DFT results

formula; space group; system; functional; remark; result; measured
Al1 Au4 Ga3 Zr4; P-43m, cubic; +1% [001] uniaxial strain; GGA-PBEsol; -; calculated band gap 0.52 eV; -
potassium hexafluoroaluminate (K3AlF6); I4/mmm, tetragonal; -; HSE; -; calculated minimum vertical band gap 7.649 eV; -
Al2 Ba1 O6 Zr1; P2_1/c, monoclinic; at 2.5 GPa; GGA-PBEsol; -; average volume per atom 13.3 Å^3/atom; -
Cd4S2SeTe; P3m1; -; DFT-LDA; -; E_form -0.54 eV/atom; -
Au2 Cu1 Te4 Ti1; I-42m, tetragonal; -; r²SCAN; -; E_form -0.21 eV/atom; -
C4H21NO6; P2_1/m, monoclinic; -; CHGNet 0.3.0+D3(BJ) (machine-learned potential); without LO-TO splitting; highest-frequency Γ mode without LO–TO splitting 3312 cm⁻¹; -
Mo4 Pd3 Pt1; Fmm2, orthorhombic; -; SOGGA; -; D(E) averaged from about 0.2 eV below to about 0.2 eV above EF 0.815 states/eV per atom; -
Mo6 Nb5 Ta1; Immm, orthorhombic; under biaxial strain of +1.5% in the (100) plane; SevenNet-0 (machine-learned potential); -; average volume per atom 17.1 Å^3/atom; -
Ni1 O3 Zn2; P-3m1, trigonal; -; GGA-PBEsol; -; "ρ_calc 6.942 g/cc; average nearest-neighbour interatomic distance 2.109 angstrom; lattice constant a 2.999 angstrom; lattice parameter c 7.293 angstrom; avg. NN distance at the Zn site (6 neighbors) 2.128 angstrom"; -
Ag1 Al6 Co2 Cu1; P3m1, trigonal; at 3 GPa; PET-MAD-S 1.6 (machine-learned potential); -; average volume per atom 14.3 Å^3/atom; -
Ag4 Mg5 Tl1; P4/mmm, tetragonal; under biaxial strain of +1.5% in the (001) plane; r²SCAN; -; "D(E) averaged from about 0.2 eV below to about 0.2 eV above EF 0.286 states/eV per atom; mean in-plane stress (negative in compression) 1.548 GPa"; -
C14H18Ag2Cl4N2; C2/m; -; r2SCAN+D3(BJ); -; E_form -0.19 eV/atom; -
AuSbO2; P63/mmc; -; GGA-PBEsol; -; average volume per atom 17.0 Å^3/atom; -
Cu3 Mo1 Se4; P-43m, cubic; -; PET-OMat-S (machine-learned potential); -; E_form -0.32 eV/atom; -
As4 Ge1 Sn1 Zn2; I-42m, tetragonal; -; r²SCAN; doubtful: the gap is so narrow that the bands may be crossed or inverted; calculated minimum vertical band gap 0.034 eV; -
B1 In4 P1 Sb4; R3m, rhombohedral; -; PET-OMat-S (machine-learned potential); -; frequency of the lowest Γ-point optical mode (negative values denote imaginary frequencies) -176.5 cm⁻¹; -
Al1 In4 P4 Sb1; Imm2, orthorhombic; -; HSE; -; "calculated minimum vertical band gap 1.025 eV; median optical excitation energy 4.631 eV"; -
Bi2 Nb1 Si2 Zr1; P4mm, tetragonal; +1.2% [001] uniaxial strain; mBEEF; doubtful; D(E) averaged from about 0.2 eV below to about 0.2 eV above EF 0.285 states/eV per atom; -
Ag1 Zn5; P-62m, hexagonal; -; SOGGA; -; "elastic stiffness c44 62.27 GPa; Poisson's ratio (Hill) 0.280; longitudinal sound speed in the polycrystalline material 4.662 km s⁻¹; transverse sound velocity vt of the polycrystalline aggregate 2.578 km s⁻¹; Debye temperature from elastic constants 354.1 K"; -
Ca1 Mn1 P2 W1; I-4m2, tetragonal; -2% [100] uniaxial strain; PET-OMat-S (machine-learned potential); -; average volume per atom 17.6 Å^3/atom; -
tantalum tetrafluoride (TaF4); I4/mmm, tetragonal; -; DFT-LDA; -; bulk modulus B 81 GPa; -
Mg2 O5 Zn3; Imm2, orthorhombic; under biaxial strain of -4.5% in the (001) plane; r²SCAN; doubtful; hole eff. mass (directional harmonic avg.) 0.937 mₑ; -
Cd2 Cs2 K1 Mg2 Rb1 Sb4; Fmm2, orthorhombic; -1.2% [100] uniaxial strain; TASK; -; hole eff. mass (directional harmonic avg.) 0.463 mₑ; -
Ag2ZnSnS4; Ama2; -; r²SCAN; doubtful: it includes the strain energy of another functional's geometry; ΔE relative to the I-42m configuration 13.16 meV per atom; -
C1 Si1 Sn3; Ima2, orthorhombic; -; AM05; doubtful; D(E) averaged from about 0.2 eV below to about 0.2 eV above EF 0.303 states/eV per atom; -
H1 Sb1 Se2; C2/m, monoclinic; -; r2SCAN+D3(BJ); -; "ρ_calc 4.975 g/cc; average nearest-neighbour interatomic distance 2.019 angstrom; lattice constant a 15.16 angstrom; lattice parameter b 4.046 angstrom; lattice parameter c 6.163 angstrom; conventional unit cell angle β 97.46 deg"; -
F6 Ga1 Ni1 Tl1; P312, trigonal; -; optB88-vdW; -; average volume per atom 15.8 Å^3/atom; -
inverse Heusler Fe2CoGe; -; -; GGA-PBEsol; -; "lattice constant a 5.650 angstrom; ρ_calc 8.958 g/cc; average nearest-neighbour interatomic distance 2.447 angstrom"; a = 5.78 Å (polycrystal, 295 K, X-ray diffraction)
Co1 Nb1 Ru3 Ti3; P4mm, tetragonal; -; DFT-LDA; -; "D(E) averaged from about 0.2 eV below to about 0.2 eV above EF 0.754 states/eV per atom; largest local magnetic moment (spin contribution) 0.000 Bohr magnetons"; -
LaAu4Al3; P4/mmm; on the lattice of LaAu4Ga3; PET-OMAD-S (machine-learned potential); -; "elastic stiffness c44 22.52 GPa; Poisson's ratio (Hill) 0.382; longitudinal sound speed in the polycrystalline material 3.522 km s⁻¹; transverse sound velocity vt of the polycrystalline aggregate 1.540 km s⁻¹; Debye temperature from elastic constants 192.0 K"; -
yttrium ruthenate pyrochlore; -; -1% [001] uniaxial strain; r²SCAN; -; net spin moment 0.36 Bohr magnetons per atom; -
inverse spinel magnesium orthotitanate; Imma, orthorhombic; under biaxial strain of +3% in the (001) plane; PET-MAD-S 1.6 (machine-learned potential); -; average volume per atom 11.0 Å^3/atom; -